Calculated properties

BiCu3Se4 (space group P-43m, cubic)
functional: HSE06
calculated band gap: 0.00 eV

As2Ir2Zr (space group I4/mmm, tetragonal), constrained to the ZrCo2As2 lattice
functional: HSE06
calculated band gap: 0.00 eV

TiTa2W5 (space group I4/mmm)
functional: HISS+SOC
calculated band gap: 0.00 eV

La2NiP2 (space group I4/mmm, tetragonal)
functional: HSE12
calculated band gap: 0.00 eV

As5Ga6InSb2 (space group Imm2, orthorhombic)
functional: HSEsol
calculated band gap: 0.43 eV

Ag6AlCd (space group P-6m2, hexagonal)
functional: HSE06
calculated band gap: 0.00 eV

orthorhombic InS (space group Pnnm)
functional: PBEsol
calculated band gap: 0.78 eV
measured: band gap = 1.9 eV (single crystal, 300 K, optical measurements)

Cd5S3SeTe2Zn (space group Cm, monoclinic), (010) biaxial strain, ε = -1%
functional: HISS+SOC
calculated band gap: 1.67 eV